Computed values

- ZrNb2N3 (#164): DFT (PBE) DOS within ~0.2 eV of EF 0.438 states/eV per atom
- RbBiRu2O6 (#123), on the lattice of KBiRu2O6: vdW-DF2 DOS within ~0.2 eV of EF 0.566 states/eV per atom
- Mo2As2O (#166), +1.5% uniaxial strain along [0001]: r2SCAN meta-GGA DOS within ~0.2 eV of EF 0.691 states/eV per atom, strain energy 2.420 meV atom⁻¹, applied uniaxial stress (σ > 0 for tension) 2.567 GPa
- Ta2CrC3 (#71), -2% biaxial strain in the (001) plane: DFT (PBE) DOS within ~0.2 eV of EF 0.270 states/eV per atom, spin polarisation of the electronic states near the Fermi level 7.60 %, largest on-site spin moment 2.390 Bohr magnetons
- Nb3CN2 (P-6m2): revPBE DOS within ~0.2 eV of EF 0.409 states/eV per atom
- ordered Ti0.5Zr0.5N (#187): r2SCAN meta-GGA DOS within ~0.2 eV of EF 0.277 states/eV per atom, average Fermi velocity 4.167 10⁵ m/s
- RuCoAl2 (#123), -1.6% biaxial strain in the (001) plane: r2SCAN meta-GGA DOS within ~0.2 eV of EF 0.429 states/eV per atom, average Fermi velocity 4.970 10⁵ m/s, strain energy 7.760 meV atom⁻¹, average in-plane stress (tensile positive) -6.080 GPa
- ZrSnSe4, sheet: DFT (PBEsol) DOS within ~0.2 eV of EF 0.202 states/eV per atom
- GaSbTe3 (#160): r2SCAN+rVV10 DOS within ~0.2 eV of EF 0.277 states/eV per atom
- AuZn2 (#139), +2.25% uniaxial strain along [110], other dimensions held: vdW-DF-cx DOS within ~0.2 eV of EF 0.242 states/eV per atom, average Fermi velocity 12.08 10⁵ m/s
- SnWS4 (#10), at 2 GPa: DFT-LDA DOS within ~0.2 eV of EF 0.298 states/eV per atom
- TaTiSi2 (R-3m), -2% biaxial strain in the (0001) plane: r2SCAN meta-GGA DOS within ~0.2 eV of EF 0.543 states/eV per atom, average Fermi velocity 4.532 10⁵ m/s
- Ti3MoSi4 (Pmmm), -0.75% biaxial strain in the (010) plane: r2SCAN meta-GGA DOS within ~0.2 eV of EF 0.546 states/eV per atom, strain energy 1.654 meV atom⁻¹, average in-plane stress (tensile positive) -2.431 GPa
- PbSi5 (P3m1), -1.2% uniaxial strain along [0001]: DFT (PBE) DOS within ~0.2 eV of EF 0.136 states/eV per atom
- K2WAgBr6 (#225): revPBE DOS within ~0.2 eV of EF 1.207 states/eV per atom
- C15 CaAl2 (Fd-3m): revPBE DOS within ~0.2 eV of EF 0.455 states/eV per atom
- YbNi2SiGe (#107), +6.75% shear strain between [100] and [001]: DFT (PBEsol) DOS within ~0.2 eV of EF 1.040 states/eV per atom
- PtNiAl3 (#156), +1.6% uniaxial strain along [1-100]: DFT-LDA DOS within ~0.2 eV of EF 0.218 states/eV per atom
- CuO (#186): DFT-LDA DOS within ~0.2 eV of EF 1.028 states/eV per atom, average Fermi velocity 2.439 10⁵ m/s
- PdAg3Au2Sn2 (#6), +1% biaxial strain in the (010) plane, other dimensions held: DFT-LDA DOS within ~0.2 eV of EF 0.304 states/eV per atom
- Cu3Au5 (#139), -2.4% uniaxial strain along [110]: DFT (PBEsol) DOS within ~0.2 eV of EF 0.276 states/eV per atom, strain energy 1.773 meV atom⁻¹, applied uniaxial stress (σ > 0 for tension) -1.463 GPa
- W2MoCrN4 (#164), +0.75% uniaxial strain along [11-20]: WC (remark: doubtful) DOS within ~0.2 eV of EF 0.454 states/eV per atom
- Co (Fm-3m), +0.5% uniaxial strain along [111]: PW91 DOS within ~0.2 eV of EF 1.189 states/eV per atom, average Fermi velocity 3.692 10⁵ m/s, spin polarisation of the electronic states near the Fermi level -74.09 %, largest on-site spin moment 1.717 Bohr magnetons [lab value: Co (cubic close-packed (fcc), nanocrystalline, Fm-3m): ordered moment = 1.8 μB (film, 21.6 nm, for Co, 300 K, SQUID magnetometry)]
- Pd2InSb (#31): DFT (PBEsol) DOS within ~0.2 eV of EF 0.270 states/eV per atom